{"compound": "GaAlP2 (gallium aluminum phosphide)", "space_group": "#115", "method": "PBEsol", "calculated density [g/cm3]": 3.247, "average nearest-neighbor distance [Å]": 2.361, "length of lattice vector a [Å]": 3.860, "unit cell dimension c [Å]": 10.89, "⟨dNN⟩ (P site, 4-fold coordination) [Å]": 2.362}
{"compound": "B2 TiFe", "system": "+1.2% (001) biaxial strain", "measured": "unstrained TiFe (Pm-3m): density 6.5 g/cm³ (298 K, as-cast)", "method": "PBEsol", "calculated density [g/cm3]": 6.816, "average nearest-neighbor distance [Å]": 2.541, "smallest first-neighbour distance of iron [Å]": 2.541, "longest Fe bond length in the first coordination shell [Å]": 2.541, "strain component in the direction normal to (001) [%]": -0.559}
{"compound": "AuAg2Pb2", "space_group": "Cmce", "method": "PBEsol", "calculated density [g/cm3]": 12.37, "average nearest-neighbor distance [Å]": 2.856, "length of lattice vector a [Å]": 10.42, "b lattice parameter [Å]": 8.273, "unit cell dimension c [Å]": 5.154, "⟨dNN⟩ (Pb site, 9-fold coordination) [Å]": 3.190}
{"compound": "Ge2C", "space_group": "#227", "method": "PBE", "calculated density [g/cm3]": 5.782, "average nearest-neighbor distance [Å]": 2.201, "length of lattice vector a [Å]": 8.974, "⟨dNN⟩ (Ge site, 3-fold coordination) [Å]": 2.201}
{"compound": "hexagonal cadmium(II) telluride", "measured": "density 5.9 g/cm³ (wurtzite, 300 K), a = 4.57, c = 7.47 Å (hexagonal)", "method": "PBE", "calculated density [g/cm3]": 5.492, "average nearest-neighbor distance [Å]": 2.866, "length of lattice vector a [Å]": 4.675, "unit cell dimension c [Å]": 7.666, "⟨dNN⟩ (Te site, 4-fold coordination) [Å]": 2.867}
{"compound": "L12 Cu3Au", "space_group": "Pm-3m", "measured": "a = 3.743 Å (quoted from Okamoto et al.)", "method": "PBEsol", "calculated density [g/cm3]": 12.57, "average nearest-neighbor distance [Å]": 2.626, "length of lattice vector a [Å]": 3.714, "⟨dNN⟩ (Cu site, 12-fold coordination) [Å]": 2.626}
{"compound": "ScNi2", "space_group": "Fd-3m", "measured": "a = 6.906 Å (diffraction)", "method": "PBEsol", "calculated density [g/cm3]": 6.824, "average nearest-neighbor distance [Å]": 2.547, "length of lattice vector a [Å]": 6.812, "⟨dNN⟩ (Ni site, 6-fold coordination) [Å]": 2.408}
{"compound": "HfZr2GeS8", "space_group": "#25", "method": "PBEsol", "calculated density [g/cm3]": 4.909, "average nearest-neighbor distance [Å]": 2.605, "length of lattice vector a [Å]": 4.541, "b lattice parameter [Å]": 6.261, "unit cell dimension c [Å]": 8.210, "⟨dNN⟩ (Ge site, 8-fold coordination) [Å]": 2.718}
{"compound": "In4Bi3Sb", "space_group": "P-43m", "method": "LDA", "calculated density [g/cm3]": 6.988, "average nearest-neighbor distance [Å]": 2.836, "length of lattice vector a [Å]": 6.597, "⟨dNN⟩ (Bi site, 4-fold coordination) [Å]": 2.870}
{"compound": "TiAlO3", "space_group": "R3c", "method": "PBEsol", "calculated density [g/cm3]": 4.304, "average nearest-neighbor distance [Å]": 1.899, "length of lattice vector a [Å]": 4.962, "unit cell dimension c [Å]": 13.34, "⟨dNN⟩ (Al site, 6-fold coordination) [Å]": 1.933}
{"compound": "TeMoO6", "space_group": "#127", "method": "LDA", "calculated density [g/cm3]": 5.258, "average nearest-neighbor distance [Å]": 1.885, "length of lattice vector a [Å]": 5.178, "unit cell dimension c [Å]": 7.527, "⟨dNN⟩ (Te site, 5-fold coordination) [Å]": 1.899}
{"compound": "La2FeTiO6 (lanthanum iron titanium oxide)", "space_group": "#123", "method": "PBE", "remark": "doubtful: the cells may be in different spin or electronic states, so their differences needn't come from the stated change", "calculated density [g/cm3]": 6.641, "average nearest-neighbor distance [Å]": 2.107, "length of lattice vector a [Å]": 5.521, "unit cell dimension c [Å]": 3.917}
{"compound": "Cd5Hg3Te8 (cadmium mercury telluride)", "space_group": "#6", "system": "Pm ordering, 50% unlike pairs", "method": "r2SCAN", "calculated density [g/cm3]": 6.402, "average nearest-neighbor distance [Å]": 2.841, "length of lattice vector a [Å]": 8.019, "b lattice parameter [Å]": 4.644, "unit cell dimension c [Å]": 15.22, "∠(a, c) of the conventional cell [degrees]": 90.04}
{"compound": "half-Heusler ZrCoAs", "method": "PBE", "calculated density [g/cm3]": 7.509, "average nearest-neighbor distance [Å]": 2.528, "length of lattice vector a [Å]": 5.839, "⟨dNN⟩ (As site, 4-fold coordination) [Å]": 2.528}
{"compound": "lanthanum diantimonide", "space_group": "#64", "measured": "a = 4.42, c = 18.56 Å (diffraction, on the paper's own axes)", "method": "PBEsol", "calculated density [g/cm3]": 7.178, "average nearest-neighbor distance [Å]": 3.045, "length of lattice vector a [Å]": 6.322, "b lattice parameter [Å]": 6.205, "unit cell dimension c [Å]": 18.04, "average distance from the Sb site to its first coordination shell [Å]": 3.405}
{"compound": "ZrSn2SiO8", "space_group": "#35", "method": "PBEsol", "calculated density [g/cm3]": 5.999, "average nearest-neighbor distance [Å]": 1.911, "length of lattice vector a [Å]": 6.574, "b lattice parameter [Å]": 6.596, "unit cell dimension c [Å]": 6.189, "⟨dNN⟩ (Zr site, 6-fold coordination) [Å]": 2.077}